Computed values

* hexagonal LaTlSeTe in P-6m2: B3LYP volume per atom 37.5 Å³/atom
* trigonal HfZr2SiC4 in P3m1: DFT (PBEsol) volume per atom 14.6 Å³/atom
* orthorhombic Zr2Ti4FeAs2 in Amm2, on the lattice of Hf4Zr2FeAs2: HSE06 hybrid DFT density of states within about 0.2 eV of the Fermi energy 0.641 states/eV per atom
* BaAl2V2O8 in P-3: HSE06 hybrid DFT largest local spin magnetic moment μ_spin 0.937 μ_B
* rhombohedral KScC2O6 in R-3: r2SCAN meta-GGA photon energy at which the absorption coefficient reaches 10 μm⁻¹ 5.268 eV, power reflection coefficient at 589 nm 7.078 %, optical constant n at 589 nm 1.725, k (589 nm) 0.000, optical constant n at 193 nm 1.994, k (193 nm) 0.949
* hexagonal Pd2AgCu2In in P-6m2: DFT (PBEsol) power reflection coefficient at 589 nm 68.70 %, optical constant n at 589 nm 1.575, k (589 nm) 3.674, optical constant n at 193 nm 1.291, k (193 nm) 1.657
* tetragonal Sr4Li3AgTe4F4 in I-42m, -1% uniaxial strain along [110]: DFT-LDA computed VBM–CBM gap 2.25 eV
* monoclinic La8Pd2Se2S3O in C2/m: MS-PBEl computed VBM–CBM gap 0.00 eV
* orthorhombic MgGa2O4 in Cmce: LAK (remark: doubtful) directionally averaged hole effective mass (harmonic mean) 1.879 m₀
* tetragonal TlSnBi in I4mm: HSE06 hybrid DFT density of states within about 0.2 eV of the Fermi energy 0.503 states/eV per atom, average band velocity magnitude at EF 10.57 10⁵ m/s
* tetragonal Sr2TeSe2 in I4/mmm, at 4 GPa: HSE06 hybrid DFT volume per atom 28.2 Å³/atom
* trigonal LaLuO3 in P3m1, -0.75% uniaxial strain along [11-20]: DFT (PBEsol) volume per atom 14.3 Å³/atom
* monoclinic TiS2 in C2/m: DFT-LDA volume per atom 20.6 Å³/atom [experiment: TiS2 (P-3m1): volume 18.96 Å³/atom (diffraction)]
* tetragonal Mn2NiAl3 in P4/mmm: SOGGA net spin moment 0.70 μB/atom
* Nb2Co in P-3m1, -3% biaxial strain in the (0001) plane: DFT (PBEsol) net spin moment 0.30 μB/atom
* B6NP4As in P3m1: sX-LDA computed VBM–CBM gap 0.70 eV